At the r²SCAN level, Ta3Be5Sn in R3m shows a volume of 12.8 Å³/atom.

At the r²SCAN level, K3Na2Mg3H12 in R-3m shows a volume of 13.3 Å³/atom.

At the PBE level, hexagonal W3Si4N9 in #187 shows a volume of 11.3 Å³/atom.

At the r2SCAN+U level, monoclinic Li5V3O8 (lithium vanadium oxide) in #15 shows a volume of 8.6 Å³/atom.

At the PBE level, CaCu5-type GdCu5 shows a volume of 15.2 Å³/atom. In the lab, it shows a volume of 14.93 Å³/atom (diffraction).

According to PBE, cubic intermetallic MgIrPdIn in #216 has a volume of 16.6 Å³/atom.

At the r²SCAN level, LiCuSc2S4 in C2/m shows a volume of 17.3 Å³/atom.

At the r²SCAN level, MgRu2Si2 in I4/mmm shows a volume of 15.7 Å³/atom.

According to r²SCAN, CsRb2HfF7 in P4/mbm has a volume of 19.5 Å³/atom.

At the r²SCAN level, tetragonal intermetallic CsLiIn in #121 shows a volume of 37.0 Å³/atom.

According to PBE, orthorhombic KBBr4 in #63 has a volume of 36.8 Å³/atom.

According to r²SCAN, cubic U2Os6B (uranium osmium boride) in #225 has a volume of 15.1 Å³/atom.

According to r2SCAN+rVV10, La2ICl2 in C2/m has a volume of 33.2 Å³/atom.

According to r2SCAN+D4, triclinic C2N2S2ClF3 in #2 has a volume of 16.4 Å³/atom.

At the r2SCAN+D4 level, rhombohedral (C7H13N)(CBr4) in #160 shows a volume of 12.6 Å³/atom.

According to r²SCAN, tetragonal LiLaCu2O4 (lithium lanthanum copper oxide) in #131 has a volume of 11.8 Å³/atom.

At the r²SCAN level, tetragonal NbCo4Be2Si2 (niobium cobalt beryllium silicide) in #123 shows a volume of 10.8 Å³/atom.

At the PBE level, ScNiSi in Pnma shows a volume of 15.0 Å³/atom. When ScNiSi (Pnma) is measured, the volume is 14.81 Å³/atom (diffraction).

At the r²SCAN level, K2C2O5 in Imm2 shows a volume of 15.2 Å³/atom.

According to r²SCAN, monoclinic Li5AuO4 (lithium gold oxide) in #12 has a volume of 10.1 Å³/atom.

At the r2SCAN+rVV10 level, Y(OH)S in P21/m shows a volume of 15.3 Å³/atom.

According to PBE, CrSnF4 in R3 has a volume of 17.1 Å³/atom.

At the r²SCAN level, rhombohedral Ni3OsO6 (nickel osmium oxide) in #146 shows a volume of 9.9 Å³/atom.

At the PBE level, alpha-Bi2O3 shows a volume of 17.3 Å³/atom. When Bi2O3 (P21/c) is measured, the volume is 16.47 Å³/atom (diffraction).

At the r2SCANh level, trigonal NaZnAlN2 (sodium zinc aluminum nitride) in #156 shows a volume of 11.8 Å³/atom.

According to r2SCAN+D4, orthorhombic GeNCl in #31 has a volume of 19.1 Å³/atom.

At the r2SCANh level, orthorhombic Ag2GeS3 in #36 shows a volume of 22.4 Å³/atom. In the lab, it shows a volume of 22.06 Å³/atom (diffraction).

According to HSE06, Li2NiF4 in P1 has a volume of 10.2 Å³/atom.

At the r2SCAN+U+rVV10 level, triclinic NaFe2O4 (sodium iron oxide) in #2 shows a volume of 11.8 Å³/atom.

According to r²SCAN, rhombohedral SrEuU2O8 (strontium europium uranium oxide) in #166 has a volume of 13.5 Å³/atom.

At the PBE level, Cu2MgSiSe4 in Pmn21 shows a volume of 22.6 Å³/atom. In experiments on Cu2MgSiSe4 (Pmn21), the volume is 21.98 Å³/atom (293 K, diffraction).

At the PBE level, trigonal intermetallic Ni2Ga2Sn in #164 shows a volume of 15.9 Å³/atom.